DFT results

HSE06 predicts that Er5C2Br9 in P21/c, #14 (remark: 4f levels left out) has a calculated band gap of 1.45 eV. r2SCAN+rVV10 predicts that Tl3DySb2S6 in C2/m, #12 (remark: 4f levels left out) has a calculated band gap of 1.03 eV. HSE06 predicts that lanthanum oxybromide in P4/nmm, #129 has a calculated band gap of 5.30 eV. When LaOBr (P4/nmm) is measured, the optical gap is 5.35 eV (powder, diffuse reflectance edge). HSE06 gives Rb2CdO2 in Pbcn a calculated band gap of 2.68 eV. HSE06 gives K3Cu2FeCl9 in P-3m1, #164 a calculated band gap of 0.00 eV. HSE06 predicts that C2H7MnO8P in P21/c, #14 has a calculated band gap of 5.45 eV. r²SCAN predicts that Ca4PtGe3 in Pmm2 has a calculated band gap of 0.00 eV. HSE06 predicts that SrHgGa2Cl8 in R-3 has a calculated band gap of 3.38 eV.